{"formula": "NbSiC2", "sg": "P3m1", "case": "under uniaxial strain of +1% in the [11-20] direction", "xc": "PET-OMAD-S (machine-learned potential)", "E_strained − E_unstrained [meV per atom]": 1.060, "uniaxial stress (tension positive) [GPa]": 2.732}
{"formula": "WTi", "sg": "Pm-3m", "xc": "rSCAN", "mean density of states in a window of roughly ±0.2 eV centred on EF [states/eV per atom]": 1.643, "average Fermi velocity [10⁵ m/s]": 4.534}
{"formula": "ZnMg2CdTe4", "sg": "Cm", "xc": "r²SCAN", "lattice constant a [Å]": 16.78, "b-axis length [Å]": 4.515, "lattice parameter c [Å]": 7.827, "ρ_calc [g/cc]": 4.665, "average nearest-neighbour interatomic distance [Å]": 2.731, "angle between the a and c axes of the conventional cell [degrees]": 117.8}
{"formula": "ReMoTa2S8", "sg": "Cm", "xc": "r2SCAN+D3(BJ)", "remark": "doubtful", "mean density of states in a window of roughly ±0.4 eV centred on EF [states/eV per atom]": 0.233}
{"formula": "In4HgMgS8", "sg": "F-43m", "case": "biaxially strained by +1.5% in the (110) plane", "xc": "r²SCAN", "ρ_calc [g/cc]": 4.775, "average nearest-neighbour interatomic distance [Å]": 2.563, "shortest Mg–X distance (X in the first shell) [Å]": 2.498, "largest Mg–ligand distance in the first coordination shell [Å]": 2.525, "(110) out-of-plane strain [%]": -1.271}
{"formula": "Sb2Se2Te", "sg": "R-3m", "case": "(0001) in-plane biaxial strain of +2%, no out-of-plane cell relaxation", "xc": "PBE+D3(BJ)", "average nearest-neighbour interatomic distance [Å]": 2.905, "shortest Sb–X distance (X in the first shell) [Å]": 2.841, "largest Sb–ligand distance in the first coordination shell [Å]": 3.160}
{"formula": "PdFe", "sg": "Pm-3m", "case": "pressurized to 1.5 GPa", "xc": "PBEsol", "remark": "not the ground state", "lattice constant a [Å]": 2.992, "ρ_calc [g/cc]": 10.06, "average nearest-neighbour interatomic distance [Å]": 2.591, "shortest Fe–X distance (X in the first shell) [Å]": 2.591, "largest Fe–ligand distance in the first coordination shell [Å]": 2.591, "dilatation ΔV/V [%]": -0.792}
{"formula": "stibiocolumbite (SbNbO4)", "xc": "PBEsol", "lowest zone-center optical phonon frequency (negative if imaginary) [1/cm]": 46.57, "orientationally averaged electronic relative permittivity εr,∞": 6.373, "directionally averaged long-wavelength refractive index": 2.524, "experiment": "refractive index 2.3977 (stibiocolumbite, single crystal, at 589 nm, least principal value)"}
{"formula": "half-Heusler SnPdZr", "xc": "r²SCAN", "remark": "doubtful: the cell isn't fully relaxed", "atomic volume [Å^3/atom]": 21.4, "experiment": "volume 21.05 Å³/atom (diffraction)"}
{"formula": "LaB6", "sg": "Pm-3m", "xc": "SevenNet-l3i5 (machine-learned potential)", "longitudinal wave speed cL in a polycrystal [km/s]": 7.836, "speed of sound (shear waves, polycrystal) [km/s]": 4.237, "Debye temperature ΘD from the average sound velocity [K]": 648.1, "experiment": "Debye temperature 710 K (diffraction, x-ray)"}
{"formula": "SnGeSi4N8", "sg": "Pm", "xc": "HSE06@PBE", "calculated smallest valence-to-conduction band gap at the same k-point [eV]": 4.193}
{"formula": "Ca3Mn2O7", "sg": "Cmc21", "case": "+1.5% uniaxial strain along [001]", "xc": "r²SCAN", "largest Mn–ligand distance in the first coordination shell [Å]": 1.918, "⟨ε⊥⟩ [%]": -0.417}
{"formula": "AlGaSb2", "sg": "P-4m2", "xc": "PET-OMAD-S (machine-learned potential)", "atomic volume [Å^3/atom]": 28.8}
{"formula": "Sc2YN3", "sg": "C2/m", "case": "uniaxial ε_[010] = +1.5%, ε⊥ = 0", "xc": "LDA", "average nearest-neighbour interatomic distance [Å]": 2.257, "shortest Sc–X distance (X in the first shell) [Å]": 2.231, "largest Sc–ligand distance in the first coordination shell [Å]": 2.303}
{"formula": "Na3As-type Na3Sb", "case": "pressurized to 0.5 GPa", "xc": "HSE06@PBE", "calculated smallest valence-to-conduction band gap at the same k-point [eV]": 1.090, "experiment": "Na3Sb (α, P63/mmc) at ambient pressure: band gap 1.1 eV"}
{"formula": "TaCr2", "sg": "Fd-3m", "xc": "MACE-MPA-0 (machine-learned potential)", "atomic volume [Å^3/atom]": 13.9, "experiment": "TaCr2 (P63/mmc): volume 14.11 Å³/atom (diffraction)"}
{"formula": "CrHfBa2O6", "sg": "P4/mmm", "xc": "PBE", "ρ_calc [g/cc]": 7.303, "average nearest-neighbour interatomic distance [Å]": 2.165, "lattice constant a [Å]": 4.110, "lattice parameter c [Å]": 8.092, "average nearest-neighbor distance at the 6-coordinate Cr site [Å]": 2.009}
{"formula": "CdMgSe2", "sg": "P3m1", "xc": "mBJ", "calculated smallest valence-to-conduction band gap at the same k-point [eV]": 2.542}
{"formula": "AgRb2AsO4", "sg": "P21/m", "xc": "PBEsol", "remark": "doubtful", "orientationally averaged effective hole mass (harmonic average) [m0]": 1.951}
{"formula": "Ti3HfO8", "sg": "P2/c", "case": "50% unlike-species pairs, P2/c ordering", "xc": "SevenNet-0+D3(BJ) (machine-learned potential)", "E_f [eV atom⁻¹]": -3.21}
{"formula": "Zr5S9Se", "sg": "P3m1", "xc": "MACE-MPA-0+D3(BJ) (machine-learned potential)", "arithmetic mean of the Voigt and Reuss shear moduli [GPa]": 23.46, "VRH Young's modulus [GPa]": 59.98, "elastic stiffness c11 [GPa]": 149.3, "elastic stiffness c12 [GPa]": 30.53, "elastic stiffness c13 [GPa]": 15.03, "elastic stiffness c33 [GPa]": 48.65}
{"formula": "tetragonal AgI", "case": "biaxially strained by +1.5% in the (001) plane", "xc": "PBE+D3(BJ)", "remark": "without LO-TO splitting", "top zone-centre optical mode [1/cm]": 120, "experiment": "AgI (P63mc): highest zone-centre phonon 112 cm⁻¹ (nanostructure, Raman scattering)"}
{"formula": "FeCoPtNi", "sg": "Pmmm", "xc": "TPSS", "mean density of states in a window of roughly ±0.2 eV centred on EF [states/eV per atom]": 0.565, "near-EF spin polarization [%]": -41.16, "largest local magnetic moment (spin contribution) [μ_B]": 3.024}
{"formula": "Sn4AlInN2", "sg": "P-6m2", "xc": "r²SCAN", "atomic volume [Å^3/atom]": 20.4}
{"formula": "YAgO2", "sg": "P63/mmc", "case": "(11-20) in-plane biaxial strain of -1.5%, no out-of-plane cell relaxation", "xc": "HSE06@PBE", "calculated smallest valence-to-conduction band gap at the same k-point [eV]": 4.306}
{"formula": "HfZrO4", "sg": "Cmmm", "xc": "PBE", "Debye temperature ΘD from the average sound velocity [K]": 526.8}
{"formula": "AlGaNAs", "sg": "R3m", "case": "biaxially strained by +0.75% in the (0001) plane", "xc": "PBEsol", "atomic volume [Å^3/atom]": 16.7}
{"formula": "MoWO6", "sg": "Imma", "case": "under uniaxial strain of +1% in the [010] direction", "xc": "r²SCAN", "lattice constant a [Å]": 7.493, "b-axis length [Å]": 7.562, "lattice parameter c [Å]": 7.995, "ρ_calc [g/cc]": 5.510, "average nearest-neighbour interatomic distance [Å]": 1.816, "shortest Mo–X distance (X in the first shell) [Å]": 1.722}
{"formula": "Zn2MgO3", "sg": "Cm", "xc": "PBE", "energy relative to the Cmc21 ordering with 33% unlike pairs [meV per atom]": -1.288}
{"formula": "Ge9Si7", "sg": "P3m1", "case": "biaxially strained by +1.5% in the (10-10) plane", "xc": "MACE-MPA-0 (machine-learned potential)", "atomic volume [Å^3/atom]": 22.5}
{"formula": "Sn2Si3GeSb8", "sg": "Pm", "xc": "r²SCAN", "mean density of states in a window of roughly ±0.4 eV centred on EF [states/eV per atom]": 0.276}
{"formula": "Mg4Se3S", "sg": "Pm-3m", "case": "sheared by +2.4% between the [001] and [110] axes", "xc": "PBE", "average nearest-neighbour interatomic distance [Å]": 2.719, "shortest Se–X distance (X in the first shell) [Å]": 2.719, "largest Se–ligand distance in the first coordination shell [Å]": 2.719}